DFT results

Within DFT (r2SCAN), substitutional Lu on the Sr site in hexagonal SrCuSb (P63/mmc, hexagonal) (dopant: Lu, 12.5%) is found to have a density of states within about 0.4 eV of the Fermi level of 0.334 states/eV per atom.

Within DFT (PBEsol), orthorhombic CoPt3 (Pmmm, orthorhombic) is found to have a volume of 14.1 Å³/atom. As measured, CoPt3 (Pm-3m) has a volume of 14.06 Å³/atom (diffraction).

Within DFT (r2SCAN), the trigonal PdNi3GeSi(11-20) surface (P3m1, trigonal) (thickness t = 7.9 Å) is found to have a density of states within about 0.2 eV of the Fermi level of 0.591 states/eV per atom.

Within DFT (r2SCAN), a neutral Rb vacancy (site 2 of 2) in monoclinic Rb2LaBiSe4 (P2/m, monoclinic) (32-atom simulation cell) is found to have a mean outward shift of the defect site's first shell of neighbours of 0.024 Å and a largest shift of a host atom of 0.158 Å.